Calculated properties

| crystal | symmetry | system | method | remark | magnetization M [μB per atom] | experimental value |
|---|---|---|---|---|---|---|
| chromium bismuth oxide CrBiO3 | Pm-3m | - | HSE06 | not the ground state | 0.60 | CrBiO3 (C2/c): saturation moment per atom 0.01 μB (in a saturating field, approximate weak net moment of antiferromagnet, below 120 K) |
| Gd2O3 | P63/mmc | - | PBEsol | - | 2.80 | - |
| Mn-Ga compound Mn2Ga5 | P4/mbm | (001)-plane biaxial strain: -3% | HSE06 | - | 0.91 | unstrained Mn2Ga5 (P4/mbm): saturation moment per atom 0.3871 μB (magnetisation measurement) |
| lead manganese zinc fluoride PbMnZnF6 | P312 | - | r²SCAN | - | 0.56 | - |
| MnFe11Pt4Pd2Ni2 | I4mm | - | BEEF-vdW | - | 1.74 | - |
| MoReS3Se | P3m1 | at 2 GPa | LDA | - | 0.00 | - |
| Ti8Co3Cu5 | P4mm | - | LDA | - | 0.04 | - |
| Ni5Mn2Sb | I4/mmm | - | HSE06 | - | 0.00 | - |
| Re3VS6Se2 | P3m1 | - | LDA | - | 0.10 | - |
| MnGa2Se4 (manganese selenogallate) | I-4 | parallel (FM) spin order | r²SCAN | - | 0.71 | - |
| iron cobalt silicide FeCo3Si2 | C2/m | at p = 10 GPa | r²SCAN | - | 0.92 | - |
| Cr-Pt-In compound CrPt2In | P4/mmm | (001)-plane biaxial strain: +1.2% | r²SCAN | - | 0.00 | - |
| K2BaMnV2O8 | P-3m1 | (11-20)-plane biaxial strain: -2% | r²SCAN+SOC | - | 0.36 | - |
| Mn-Co-Pt compound MnCo4Pt | P2/m | uniaxial strain ∥ [100]: +4.5% | TM | - | 1.72 | - |
| KV2S2O | P4/mmm | - | LDA | - | 0.00 | - |
| vanadium titanium niobium oxide VTi2NbO8 | Cmm2 | at the lattice parameters of VHf2NbO8 | r²SCAN | - | 0.17 | - |